Calculated properties

Li₂NiZrO₄ in C2/m, under uniaxial strain of -1.6% in the [010] direction by DFT-PBE → a 10.07 Å, b-axis lattice constant 3.089 Å, c 5.200 Å, calculated density 4.739 g cm⁻³, nearest-neighbor distance averaged over all atoms 2.063 Å, shortest Ni–neighbor distance in the first coordination shell 2.120 Å
YCd₄PO₄ in P4/mmm, +1.6% equibiaxial strain in (001) by DFT-PBE → a 4.732 Å, c 7.722 Å, calculated density 6.084 g cm⁻³, nearest-neighbor distance averaged over all atoms 2.328 Å, shortest O–neighbor distance in the first coordination shell 2.223 Å, largest O–ligand distance in the first coordination shell 2.367 Å
Sn₂HfTiO₆ in Amm2, under uniaxial strain of +2.4% in the [001] direction by DFT-PBEsol → a 7.777 Å, b-axis lattice constant 5.713 Å, c 6.069 Å, calculated density 6.894 g cm⁻³, nearest-neighbor distance averaged over all atoms 1.969 Å, shortest O–neighbor distance in the first coordination shell 1.818 Å
Pd₄Au₃Ag₂Sn₃ in P3̄m1 by DFT-r2SCAN → a 4.630 Å, c 11.42 Å, calculated density 12.44 g cm⁻³, nearest-neighbor distance averaged over all atoms 2.772 Å, shortest Ag–neighbor distance in the first coordination shell 2.806 Å, largest Ag–ligand distance in the first coordination shell 3.333 Å
In₄GaAs₃Sb₂ in Cm, +1.6% equibiaxial strain in (010) by DFT-PBEsol → a 14.73 Å, b-axis lattice constant 4.324 Å, c 10.85 Å, calculated density 5.510 g cm⁻³, nearest-neighbor distance averaged over all atoms 2.634 Å, shortest Sb–neighbor distance in the first coordination shell 2.684 Å
PdAu6AgIn2 in P3m1 by DFT-PBE (remark: doubtful: the k-mesh, or the interpolation on it, may be too coarse) → a 4.563 Å, c 11.47 Å
TaCr5N6 in P-6m2, at 3 GPa by DFT-PBE → a 2.737 Å, c 15.82 Å, calculated density 8.497 g cm⁻³, nearest-neighbor distance averaged over all atoms 2.044 Å, shortest Cr–neighbor distance in the first coordination shell 2.030 Å, largest Cr–ligand distance in the first coordination shell 2.040 Å
Ta₂WMo₂ in I4mm, -1.5% equibiaxial strain in (001) by DFT-PBEsol → a 3.131 Å, c 16.17 Å, calculated density 15.45 g cm⁻³, nearest-neighbor distance averaged over all atoms 2.715 Å, shortest W–neighbor distance in the first coordination shell 2.686 Å, largest W–ligand distance in the first coordination shell 3.289 Å
FeCoB₂ in P2₁/m, under uniaxial strain of +0.75% in the [010] direction by DFT-PBE → a 3.952 Å, b-axis lattice constant 3.031 Å, c 5.254 Å, calculated density 7.197 g cm⁻³, nearest-neighbor distance averaged over all atoms 1.960 Å, shortest B–neighbor distance in the first coordination shell 1.817 Å
copper gallium disulfide in Pmn2₁ by DFT-PBE → a 3.827 Å, b-axis lattice constant 7.578 Å, c 5.361 Å, calculated density 4.217 g cm⁻³, nearest-neighbor distance averaged over all atoms 2.275 Å; vs lab value: CuGaS2 (gallite, I-42d): density = 4.35 g/cm³ (calculated from X-ray cell)
GeBi₂Sb₂Te₇ in P3̄m1, under uniaxial strain of +1.5% in the [112̄0] direction by rev-vdW-DF2 → a 4.353 Å, c 23.60 Å, calculated density 6.914 g cm⁻³, nearest-neighbor distance averaged over all atoms 3.059 Å, shortest Te–neighbor distance in the first coordination shell 3.010 Å, largest Te–ligand distance in the first coordination shell 3.260 Å
PtAuNi2Si2 in P3m1, -1.5% biaxial strain in the (0001) plane by DFT (LDA) → a 3.778 Å, c 6.491 Å, calculated density 11.71 g cm⁻³, nearest-neighbor distance averaged over all atoms 2.298 Å, shortest Ni–neighbor distance in the first coordination shell 2.180 Å, largest Ni–ligand distance in the first coordination shell 2.915 Å
Mn₂₁In₂B₆ in Fm3̄m by DFT-PBE → a 10.71 Å
W3MoO12 in Pmm2, +1.5% biaxial strain in the (001) plane by DFT-PBE → a 5.427 Å, b-axis lattice constant 10.86 Å, c 3.962 Å, calculated density 5.968 g cm⁻³, nearest-neighbor distance averaged over all atoms 1.847 Å, shortest W–neighbor distance in the first coordination shell 1.776 Å
AlIn₂GaO₆ in R3, -3% equibiaxial strain in (0001) by DFT-PBE → a 5.129 Å, c 14.29 Å, calculated density 6.464 g cm⁻³, nearest-neighbor distance averaged over all atoms 1.969 Å, shortest In–neighbor distance in the first coordination shell 2.071 Å, largest In–ligand distance in the first coordination shell 2.273 Å
aluminium telluride in P3̄m1, under uniaxial strain of -2.4% in the [112̄0] direction by PBE+D3(BJ) → a 3.974 Å, c 9.808 Å, calculated density 5.491 g cm⁻³, nearest-neighbor distance averaged over all atoms 2.727 Å, shortest Al–neighbor distance in the first coordination shell 2.678 Å, largest Al–ligand distance in the first coordination shell 2.978 Å; vs lab value: unstrained Al2Te3 (hexagonal, P63mc): density = 4.5 g/cm³
tetragonal perovskite SZO by DFT-PBE → a 5.809 Å, c 8.396 Å, calculated density 5.317 g cm⁻³, nearest-neighbor distance averaged over all atoms 2.208 Å; vs lab value: a = 5.85, c = 8.295 Å (tetragonal, high-temperature form, above 900 C), density = 5.3 g/cm³ (tetragonal perovskite, 1173 K, theoretical density)
Na₆SiWO₈ in P2, +1% equibiaxial strain in (100) by DFT-PBEsol → a 5.254 Å, b-axis lattice constant 6.693 Å, c 5.675 Å, calculated density 4.170 g cm⁻³, nearest-neighbor distance averaged over all atoms 1.958 Å, shortest W–neighbor distance in the first coordination shell 1.854 Å
Sb₂Co₂Al₂O₉ in Pbam by PBE+U → a 7.781 Å, b-axis lattice constant 7.922 Å, c 5.786 Å
TiWO5 in Pmn21, -1.2% biaxial strain in the (001) plane by DFT-r2SCAN → a 3.746 Å, b-axis lattice constant 3.827 Å, c 12.70 Å, calculated density 5.684 g cm⁻³, nearest-neighbor distance averaged over all atoms 1.809 Å, shortest O–neighbor distance in the first coordination shell 1.714 Å
monoclinic cadmium orthotellurate, -3% equibiaxial strain in (010) by DFT-PBEsol → a 5.351 Å, b-axis lattice constant 5.829 Å, c 9.478 Å, calculated density 7.629 g cm⁻³, nearest-neighbor distance averaged over all atoms 2.027 Å, shortest O–neighbor distance in the first coordination shell 1.924 Å; vs lab value: Cd3TeO6 (P21/c): a = 5.499, b = 5.639 Å (X-ray diffraction, on the paper's own axes)
TaMnAl₁₀ in P312 by DFT-PBEsol → a 4.880 Å, c 8.785 Å, calculated density 4.635 g cm⁻³, nearest-neighbor distance averaged over all atoms 2.698 Å
LiAuTaCl₆ in R3, P = 0.5 GPa by rev-vdW-DF2 → a 6.384 Å, c 17.21 Å, calculated density 4.901 g cm⁻³, nearest-neighbor distance averaged over all atoms 2.424 Å, shortest Cl–neighbor distance in the first coordination shell 2.378 Å, largest Cl–ligand distance in the first coordination shell 2.617 Å
Pb₂Sn₄S₃Se₃ in P2/m, +1.6% equibiaxial strain in (001) by DFT-PBEsol → a 7.352 Å, b-axis lattice constant 4.243 Å, c 10.04 Å, calculated density 6.481 g cm⁻³, nearest-neighbor distance averaged over all atoms 2.955 Å, shortest Sn–neighbor distance in the first coordination shell 2.941 Å
NaCaFeF₆ in P3̄1c by PBE+U → a 5.516 Å, c 9.642 Å
Sc2InN3 in C2/m, -0.8% biaxial strain in the (001) plane by DFT (LDA) → a 10.45 Å, b-axis lattice constant 3.159 Å, c 9.073 Å, calculated density 6.059 g cm⁻³, nearest-neighbor distance averaged over all atoms 2.197 Å, shortest N–neighbor distance in the first coordination shell 2.167 Å
orthorhombic zinc germanium nitride by DFT-PBE → a 5.518 Å, b-axis lattice constant 6.500 Å, c 5.254 Å, calculated density 5.853 g cm⁻³, nearest-neighbor distance averaged over all atoms 1.925 Å; vs lab value: a = 6.44, b = 5.467, c = 5.191 Å (ordered orthorhombic, wurtzite-derived, Pna21 setting, x-ray diffraction, on the paper's own axes)
ordered Si₀.₅Sn₀.₅ in P3̄m1 by DFT-PBE → a 4.256 Å, c 21.31 Å, calculated density 4.374 g cm⁻³, nearest-neighbor distance averaged over all atoms 2.573 Å, closest interatomic contact involving tin 2.615 Å
ZrTa₂WC₄ in Cmmm, +2% equibiaxial strain in (010) by DFT-PBE → a 6.487 Å, b-axis lattice constant 8.936 Å, c 3.245 Å, calculated density 12.10 g cm⁻³, nearest-neighbor distance averaged over all atoms 2.223 Å, shortest C–neighbor distance in the first coordination shell 2.190 Å
ZnCr₂Se₄ in Fd3̄m, under uniaxial strain of -2.4% in the [111] direction by DFT-PBE → a 10.55 Å, calculated density 5.487 g cm⁻³, nearest-neighbor distance averaged over all atoms 2.488 Å, shortest Cr–neighbor distance in the first coordination shell 2.532 Å, largest Cr–ligand distance in the first coordination shell 2.539 Å, ⟨ε⊥⟩ 0.700 %; vs lab value: unstrained ZnCr2Se4 (spinel, Fd-3m): a = 10.494 Å, density = 5.49 g/cm³ (pycnometric)
PbFeTaO₅ in C2/c by PBE+U → a 7.169 Å, b-axis lattice constant 9.443 Å, c 7.656 Å, interaxial angle β in the conventional cell 115.2 deg
Ru2Rh in C2/c by DFT-r2SCAN → a 8.119 Å, b-axis lattice constant 4.691 Å, c 5.076 Å, calculated density 12.42 g cm⁻³, nearest-neighbor distance averaged over all atoms 2.647 Å, interaxial angle β in the conventional cell 122.4 deg